Calculated properties

Calculations on ordered Mg0.5Zn0.5Se (R-3m, no. 166) (-1.2% biaxial strain in the (10-10) plane) with DFT-HSE06 yield a theoretical Eg (direct) of 1.550 eV.
With DFT-HSE06, we obtain for K2AlF5 (potassium pentafluoroaluminate) (P4/mmm, no. 123) a theoretical Eg (direct) of 8.536 eV.
With r²SCAN0, we obtain for In3AlAs2P2 (Fmm2, no. 42) a theoretical Eg (direct) of 2.243 eV.
With DFT-HSE06, we obtain for Hg2Zn3SSe4 (R3m, no. 160) (+2.4% biaxial strain in the (11-20) plane) a theoretical Eg (direct) of 0.601 eV, a ΔE vs. the undeformed cell of 9.222 meV/atom and an avg. in-plane stress (+ = tension) of 2.441 GPa.
Experiment gives unstrained BeSe (zincblende, F-43m) a smallest direct gap of 5.5 eV (direct gap at zone centre). Calculations on BeSe (P42/mnm) (+2% uniaxial strain along [001]) with SCAN yield a theoretical Eg (direct) of 3.557 eV.
Calculations on Al3P2As (Imm2, no. 44) with DFT-HSE06 yield a theoretical Eg (direct) of 2.311 eV.
With DFT-HSE06, we obtain for In4PAsSb2 (Pmm2, no. 25) (at 6 GPa) a theoretical Eg (direct) of 0.811 eV.
With r²SCANh, we obtain for TiZr3O8 (I-42m) a theoretical Eg (direct) of 4.907 eV.
Experimentally, In2O3 (Ia-3) has an optical gap of 3.7 eV (roughly, the onset of strong absorption, above a weak onset, at an unstated temperature). Calculations on In2O3 (indium oxide) (Pnnm, no. 58) with vdW-DF3-opt2 yield a theoretical Eg (direct) of 0.589 eV.
In the lab, unstrained HfSe2 (1T, P-3m1) shows a smallest direct gap of 2.02 eV (reflectivity). Calculations on CdI2-type hafnium diselenide (+4.5% shear strain between [1-100] and [0001]) with rVV10 yield a theoretical Eg (direct) of 1.320 eV.
Calculations on In3Ga5Se5S3 (P3m1, no. 156) (at 4 GPa) with HSE06+D3(BJ) yield a theoretical Eg (direct) of 1.743 eV.
Calculations on CsKTe (P4/nmm) with DSH yield a theoretical Eg (direct) of 3.630 eV.
With DFT-HSE06, we obtain for SrSWO6 (P3, no. 143) a theoretical Eg (direct) of 4.636 eV, a modulus of rigidity (Hill average) of 18.58 GPa, a VRH-averaged elastic modulus E of 49.41 GPa, an elastic constant C11 of 84.68 GPa, an elastic constant C12 of 54.74 GPa and an elastic constant C13 of 32.31 GPa.
With B3LYP, we obtain for ordered Ge0.5Si0.5C (R3m, no. 160) (-1% uniaxial strain along [0001]) a theoretical Eg (direct) of 3.667 eV.
Calculations on PdSe (palladium(II) selenide) (P42/mmc, no. 131) (at 3 GPa) with DFT-HSE06 (remark: doubtful) yield a theoretical Eg (direct) of 0.896 eV.
Experimentally, unstrained Ba3V2O8 (R-3m) has a band gap of 3.8 eV (powder, diffuse reflectance). With DFT-PBEsol, we obtain for Ba3V2O8 (barium orthovanadate) (R-3m, no. 166) (-1.5% biaxial strain in the (0001) plane, other dimensions held) a theoretical Eg (direct) of 3.972 eV.
With HISS, we obtain for Ga4Al3P7 (R3m, no. 160) a theoretical Eg (direct) of 3.117 eV and a reciprocal of the direction-averaged inverse hole effective mass of 0.323 mₑ.
With DFT-HSE06, we obtain for Cs2OsO2Br4 (C2/m, no. 12) a theoretical Eg (direct) of 3.133 eV and a reciprocal of the direction-averaged inverse hole effective mass of 3.177 mₑ.
Calculations on AlPSe3 (C2/m, no. 12) with N12 yield a theoretical Eg (direct) of 0.575 eV.
With DD-RSH-CAM, we obtain for ordered Ga0.4Al0.6Sb (Cm, no. 8) a theoretical Eg (direct) of 1.537 eV.
Calculations on CaMg3Se4 (Cm, no. 8) (-2.4% uniaxial strain along [010]) with HSE12s yield a theoretical Eg (direct) of 3.597 eV.
As measured, HfS3 (monoclinic ZrSe3-type, P21/m) has a smallest direct gap of 2.3 eV (nanostructure, UV-vis-NIR absorption). Calculations on HfS3 (hafnium trisulfide) (P21/m, no. 11) (+4.5% uniaxial strain along [010]) with SOGGA11-X yield a theoretical Eg (direct) of 3.931 eV.
With r²SCANh, we obtain for CaAgP (P63/mmc, no. 194) a theoretical Eg (direct) of 1.078 eV.
Calculations on ordered BaS0.2Se0.8 (Immm, no. 71) (+2.4% uniaxial strain along [010]) with DD-RSH-CAM yield a theoretical Eg (direct) of 3.638 eV.